Calculated properties

formula; symmetry; system; theory; result; measured
TaWS4; P-6m2; +0.5% biaxial strain in the (0001) plane; PBE+D3(BJ); "cell parameter a 3.244 Å; lattice constant c 12.02 Å; mass per unit volume 7.471 g/cm3; mean nearest-neighbor separation 2.440 Å; shortest Ta nearest-neighbour distance 2.454 Å; distance from tantalum to the furthest atom in its first coordination sphere 2.454 Å"; -
GeSi₃O₈; P3; +2.4% biaxial strain in the (0001) plane; WC; calculated direct gap Eg,dir 4.735 eV; -
Ge₂SbGaTe₅; P3m1; -0.5% biaxial strain in the (0001) plane; WC; electronic density of states near the Fermi level (within about 0.2 eV) 0.311 states/eV per atom; -
PtSe₂; -; free-standing 2D crystal; PBE; average in-plane Young's modulus Y2D 66.79 N/m; -
Mg₁₄CuCoO₁₆; P4/mmm; -4.5% biaxial strain in the (001) plane, other dimensions held; PBEsol; calculated energy band gap 0.00 eV; -
Cd2STe; P3m1; -; SCAN; volume per atom 29.8 A^3/atom; -
β-AgMgSb; P4/nmm; -; LDA; "single-crystal elastic constant C33 117.1 GPa; single-crystal elastic constant C44 7.64 GPa; VRH Poisson's ratio 0.389; vL (polycrystal) 3.621 km/s; transverse wave speed cT in a polycrystalline solid 1.546 km/s; θD^el 188.1 K"; AgMgSb (I-4c2): longitudinal speed of sound = 3.36 km/s, transverse speed of sound = 1.715 km/s
WMoO₆; P4/mmm; -; PBEsol; volume per atom 13.7 A^3/atom; -
HfTiO₄; P-4m2; -; MACE-MPA-0 (machine-learned potential); volume per atom 10.7 A^3/atom; -
Cu8Sb3As; P4mm; -; PBEsol; "cell parameter a 3.914 Å; lattice constant c 12.00 Å; mass per unit volume 8.570 g/cm3; mean nearest-neighbor separation 2.538 Å"; -
AlNbP₂Cl₂; P2/m; -; PBE+D3(BJ); ⟨d⟩ from the P site to its 3 NNs 2.471 Å; -
AuGaBr₄; C2/m; -; PBE+D3(BJ); average electron effective mass 0.50 m_e; -